First-principles data

compound; space group; case; experiment; method; remark; result
Na3AgO; Pm-3m; -; -; GGA-PBEsol; doubtful; static relative permittivity 15.7
PdPt3; Pm-3m; -; -; EAM (force field); -; volume 14.9 Å^3/atom
WZ aluminum arsenide; -; (11-20) slab, thickness t = 6.1 Å; AlAs (zincblende, F-43m): electron affinity 3.5 eV (298 K); r2SCAN meta-GGA; -; CBM depth below vacuum 4.42 eV
triclinic Mn4Al11; -; -; -; GGA-PBEsol; -; maximum local spin moment 0.661 μ_B
Al2CS; R3m; -; -; GGA-PBE; -; volume 15.7 Å^3/atom
HfTa2NbO8; Imm2; (010) surface, 10.5 Å film; -; GGA-PBE; -; mean density of states in a window of roughly ±0.2 eV centred on EF 0.394 states/eV per atom
Co2FeSi; Fm-3m; -; -; DFT-LDA; doubtful; "mean density of states in a window of roughly ±0.4 eV centred on EF 0.920 states/eV per atom; spin polarization P close to the Fermi level -49.82 %"
MgCd4ZnO6; Cm; -; -; GGA-PBE; -; "theoretical density 7.135 g/cm^3; average distance from each atom to its closest neighbor 2.232 Å; lattice parameter a 14.24 Å; b lattice parameter 3.254 Å; c lattice constant 6.567 Å; conventional unit cell angle β 103.7 deg"
HfSn2S5Se; Cm; -; -; HSE06@PBE; -; computed energy band gap 1.17 eV
In2GaAl3P3As3; Cm; (010) surface, 18.2 Å film; -; r2SCAN meta-GGA; -; γ_surf 0.82 J/m^2
Pd2BC2; I4/mmm; (110) surface, 8.2 Å film; -; GGA-PBE; -; γ_surf 0.85 J/m^2
beta-lead(II) fluoride; -; (111) slab, thickness t = 3.5 Å; bulk PbF2 (cubic, Fm-3m): band gap 5.0 eV; HSE06 hybrid DFT; -; computed energy band gap 4.90 eV
BaSr2Pt3Sb3; R32; -; -; GGA-PBEsol; -; "vL (polycrystal) 3.451 km/s; vt (polycrystal) 1.754 km/s; Debye temperature (elastic) 194.8 K"
bcc iron; -; (001) slab, thickness t = 7.1 Å; work function 4.67 eV ((001) face); GGA-PBE; -; work function Φ 3.85 eV
In; I4/mmm; (001) surface, 6.7 Å film; -; vdW-DF-cx; doubtful; mean density of states in a window of roughly ±0.2 eV centred on EF 0.429 states/eV per atom
PdTa2TeS2Se3; -; 2D sheet; -; GGA-PBEsol; doubtful: it includes the strain energy of another functional's geometry; ΔHf -0.68 eV atom⁻¹
zirconium ditelluride; P-3m1; neutral interstitial O atom, Te-rich limit, 27-atom supercell; -; GGA-PBE; doubtful: it includes the strain energy of another functional's geometry; E_form -1.68 eV
hafnium titanate; P2_12_12; -; -; GGA-PBEsol; -; volume 11.1 Å^3/atom
Sc2TaNbO8; P1; -; -; GGA-PBE; -; "hole effective mass mh* harmonically averaged over directions 2.467 m0; ScTaO4–ScNbO4 mixing energy (Pc endmembers as reference) 0.475 meV/atom"
Au; Fm-3m; (110) surface, 22.9 Å film; bulk Au (Fm-3m): band gap 0 eV (a metal, no gap); GGA-PBE; -; computed energy band gap 0.00 eV
Cs2TiGe3O9; P6_3/m; neutral Ge vacancy, 30-atom supercell, referenced to the pure elements; -; GGA-PBE; -; E_form 10.18 eV
Fe2Ni; P-3m1; -; -; DFT-LDA; -; volume 10.4 Å^3/atom
RuNiSi4; P4/mmm; -; -; GGA-PBEsol; -; ΔHf -0.43 eV atom⁻¹
Sc5InN6; Cmmm; -; -; GGA-PBE; -; B0 192 GPa